β-cobalt(II) pyroarsenate was studied in r²SCAN+rVV10, where its net magnetic moment μ equals 0.55 μ_B/atom.
Al$_3$Co$_2$Fe(110) surface (P4/mmm, no. 123) (film thickness 6.0 Å) was studied in DFT-HSE06 (remark: doubtful), where its net magnetic moment μ equals 0.83 μ_B/atom.
VTaSi (P$\bar{6}$2m, no. 189) was studied in DFT (LDA), where its net magnetic moment μ equals 0.06 μ_B/atom.
Within DFT-PBEsol, NiFeCaAs$_2$ (I$\bar{4}$m2, no. 119) (remark: not the ground state) is found to have a net magnetic moment μ of 0.33 μ_B/atom. Experiment gives NiFeCaAs2 (alloy, I4/mmm) a saturation moment per atom of 0.04 μB (1.8 K, SQUID magnetization isotherm).